(121)-oriented In4Se surface (#87); r2SCAN+rVV10 (remark: perhaps lowered by a distortion); surface energy 0.32 J/m2
ZrBeSi (#194); r²SCAN; volume 14.5 Å³/atom
(110)-oriented CsAlTe2 surface (#15); r2SCAN+rVV10; surface energy 0.34 J/m2
W3NiZn2C (#227); r²SCAN; bulk modulus 268 GPa
KNbO2F2 (Ama2); r²SCAN; density 3.59 g/cm³; energy above competing phases 25 meV/atom; cohesive energy 5.56 eV/atom
Mg3VO4 (Cmmm), temperature: 300, grain: 20; HSE; share of the heat-carrying phonons' scattering that is by four-phonon collisions at 300 K by the Boltzmann equation in HSE06 7.0 %; free path beyond which half of the heat is carried at 300 K by the Boltzmann equation in HSE06 56.0 nm
ScCoH6 (#166); r²SCAN; formation energy -0.25 eV/atom
manganese selenide (#194); r²SCAN; shear modulus 36 GPa; Young's modulus 92 GPa
HgZnSeS (I212121); r²SCAN; bulk modulus 62 GPa
Ca2LaTaO6 (P-1), temperature: 300; r²SCAN; lattice thermal conductivity along c at 300 K by the Boltzmann equation in r2SCAN 2.52 W/(m K)
KCuCdTe2 (#62); r²SCAN; net magnetic moment 0.00 μB/atom
NaPb2LaSe4 (Imma), (011) surface; r²SCAN; surface energy 0.31 J/m2
Be3Mo2N4 (#187); r²SCAN; net magnetic moment 0.00 μB/atom
MgZnSb4 (#76); r²SCAN; net magnetic moment 0.00 μB/atom
YMgTe2 (#164); vdW-DF-cx; calculated band gap 0.00 eV
silica (#230); r²SCAN; volume 14.4 Å³/atom; vs observed: SiO2 (P3221): volume 12.56 Å³/atom (298 K, diffraction)
Ta2VO6 (#136), temperature: 300; r2SCAN+U (remark: without scattering by spins); lattice thermal conductivity in its best direction at 300 K by the Boltzmann equation in r2SCAN+U 10.29 W/(m K); mean lattice thermal conductivity with one isotope of each element at 300 K by the Boltzmann equation in r2SCAN+U 9.92 W/(m K); lattice thermal conductivity along a at 300 K by the Boltzmann equation in r2SCAN+U 10.29 W/(m K); lattice thermal conductivity along b at 300 K by the Boltzmann equation in r2SCAN+U 10.29 W/(m K); lattice thermal conductivity along c at 300 K by the Boltzmann equation in r2SCAN+U 9.15 W/(m K)
Tl2SiTe4 (#62), temperature: 300; Boltzmann equation in r2SCAN+rVV10; mean width of the phonons, as a share of their frequency, at 300 K by the Boltzmann equation in r2SCAN 10.86 %
α-beryllium oxide; r²SCAN; density 3.03 g/cm³; energy above competing phases -2964 meV/atom; cohesive energy 6.30 eV/atom; vs observed: density 3.01 g/cm³ (α), cohesive energy 6.07 eV per atom (atomization enthalpy at 298 K, from measured heats, thermochemical cycle)
Li13I17 (#42); r2SCAN+D4; density 4.14 g/cm³
CsBa5Ta4Nb2O18 (P4/mmm); r²SCAN; volume 13.8 Å³/atom
CdInGeAsSeCl2 (#164); r²SCAN; formation energy -0.78 eV/atom
Rb2KAg3P2 (#166); r2SCAN+rVV10; shear modulus 10 GPa; Young's modulus 27 GPa
Sr2GeI2 (C2/m), temperature: 600, bands: hse06, doping: 19; Boltzmann transport at a constant relaxation time (r2SCAN's bands fitted to HSE06's, with spin-orbit coupling); Seebeck coefficient with 10¹⁹ holes per cm³ at 600 K from the bands alone 392 μV/K; conductivity mass with 10¹⁹ holes per cm³ at 600 K 1.06 mₑ; complexity factor with 10¹⁹ holes per cm³ at 600 K 1.6; peak power factor with holes at 600 K for 10 fs 15.1 μW/(cm K²); peak power factor with holes at 600 K for 10 fs along the best axis 34.1 μW/(cm K²); ratio of the best axis's peak power factor with holes at 600 K to the worst axis's at that doping 337.5